| crystal | symmetry | method | bulk modulus B [GPa] | experiment |
|---|---|---|---|---|
| S3 Tl2 | #9 | r2SCAN+rVV10 | 26 | - |
| Ba1 K4 Sb2 | #166 | r2SCAN+rVV10 | 18 | - |
| F3 In1 Sn1 | #8 | r2SCAN+rVV10 | 11 | - |
| Fe3 O8 Si2 | #14 | r2SCAN+U | 131 | - |
| melilite-type Ba2MgSi2O7 | - | r2SCAN | 90 | Ba2MgSi2O7 (C2/c): bulk modulus = 85 GPa (high-pressure synchrotron X-ray diffraction) |
| F7 K1 Sc2 | #65 | r2SCAN | 82 | - |
| Mg24 Y5 | #217 | PBEsol | 41 | - |
| C4 Ti3 W1 | #139 | r2SCAN | 301 | - |
| Lu2V2O7 | P-1 | r2SCAN+U | 123 | - |
| Fe3 Si1 Zr2 | #194 | r2SCAN | 146 | - |
| CrTcOF5·4H2O | P21 | r2SCAN+U+rVV10 | 43 | - |
| ilmenite-type LiAsO3 | - | r2SCAN+rVV10 | 112 | - |
| Mn4 Os1 V5 | #123 | r2SCAN | 111 | - |
| TaMoCo6 | P-6m2 | r2SCAN | 220 | - |
| FeTi2O5 | Cmcm | r2SCAN+U | 185 | - |
| Fe1 Ga3 Mn2 | #12 | r2SCAN | 112 | - |
| thiospinel MnCr2S4 | - | r2SCAN | 88 | - |
| Ba2MgP2 | Cmc21 | r2SCAN+rVV10 | 42 | - |
| Ni1 O4 V1 | #12 | r2SCAN+U | 100 | - |
| ScTi4N5 | Immm | r2SCAN | 277 | - |
| In2Ga4O9 | P-3c1 | r2SCAN | 211 | - |
| In1 Rb1 Te2 | #166 | r2SCAN+rVV10 | 32 | - |
| F6 Mn2 Sr1 | #60 | r2SCAN+U | 72 | - |
| K4Ni3O6 | P1 | r2SCAN+U | 42 | - |